At the HSE06 level, zircon-type ScVO4 in I41/amd (+3% biaxial strain in the (110) plane) shows a computed E$_g$ of 4.1 eV. Experimentally, unstrained ScVO4 (I41/amd) has an optical gap of 3.49 eV (77 K, lowest band of the luminescence excitation spectrum).

According to PBEsol+DMFT, Mg4IrNiIn2 in P-6m2 (on the lattice of Mg4IrPtIn2) has a computed E$_g$ of 0.0 eV.

At the vdW-DF-cx level, monoclinic InCu$_2$SeS$_2$ in Cc, monoclinic shows a computed E$_g$ of 0.0 eV.

At the r²SCAN+rVV10 level, hexagonal PtZr$_6$Se$_2$ in P$\bar{6}$2m, hexagonal shows a computed E$_g$ of 0.0 eV.

At the r²SCAN+D3(BJ) level, hexagonal xenon in P6$_3$/mmc, hexagonal (external pressure of 1.5 GPa) shows a computed E$_g$ of 7.1 eV. As measured, Xe (Fm-3m) at ambient pressure has a band gap of 9.28 eV (experimental value quoted from Haensel et al.).

According to BEEF-vdW, hexagonal Mn$_2$Ge in P6$_3$/mmc, hexagonal (NM calculation) has a computed E$_g$ of 0.0 eV.

According to LDA, monoclinic W$_4$CrSc in Cm, monoclinic has a computed E$_g$ of 0.0 eV.

At the HISS level, rhombohedral Al$_4$Pd$_2$Mn in R$\bar{3}$m, rhombohedral (NM calculation) shows a computed E$_g$ of 0.0 eV.

According to DD-r²SCANH, monoclinic Sr$_2$GeS$_3$ in C2/c, monoclinic has a computed E$_g$ of 3.6 eV.

According to HSE12s, orthorhombic GaPtV in Cmcm, orthorhombic ([010] axis strained by -4.5%, remaining dimensions unchanged) has a computed E$_g$ of 0.0 eV.

According to GGA-PBEsol, monoclinic IrCoGe$_2$ in P2$_1$, monoclinic has a computed E$_g$ of 0.0 eV.

At the DD-r²SCANH level, orthorhombic lead zirconate in Amm2, orthorhombic ([001] axis strained by +1.5%, remaining dimensions unchanged) shows a computed E$_g$ of 4.3 eV.

At the HSE06@PBE level, α-gallium oxide in R$\bar{3}$c, rhombohedral shows a computed E$_g$ of 4.4 eV. In experiments on it, the band gap is 5.1 eV (α, corundum).

At the r²SCAN+rVV10 level, trigonal Al$_3$PtNi$_2$ in P3m1, trigonal shows a computed E$_g$ of 0.0 eV.

According to GGA-PBEsol, monoclinic Ni$_2$Pd$_2$TiZr$_2$As$_4$ in Pm, monoclinic (+3% biaxial strain in (001), no Poisson relaxation) has a computed E$_g$ of 0.0 eV.

At the HSE12 level, TiMoS2Te2 in P-6m2 shows a computed E$_g$ of 0.0 eV.

At the HISS+SOC level, Ca2Pt2Hg in Immm (on the lattice of Ca2Pt2Zn) shows a computed E$_g$ of 0.0 eV.

According to HSE06, tetragonal Zn$_2$CdMgS$_4$ in I$\bar{4}$m2, tetragonal has a computed E$_g$ of 1.0 eV.

At the ωB97X level, tetragonal Sr$_2$Ba$_2$Sb$_2$O in I4/mmm, tetragonal shows a computed E$_g$ of 5.1 eV.

At the GGA-PBEsol level, Ga8In4AsPSb10 in Cm shows a computed E$_g$ of 0.0 eV.

At the r²SCAN level, Pb2Mg2S3Se in R3m shows a computed E$_g$ of 1.1 eV.

At the HSE06 level, tetragonal WAs in P4/nmm, tetragonal (keeping the WSi lattice) shows a computed E$_g$ of 0.0 eV.

According to vdW-DF3-opt2, hexagonal PbCuLa$_3$S$_7$ in P6$_3$, hexagonal has a computed E$_g$ of 0.9 eV.

At the HSE06 level, trigonal SnZr$_2$S$_3$Se$_3$ in P3m1, trigonal shows a computed E$_g$ of 0.9 eV.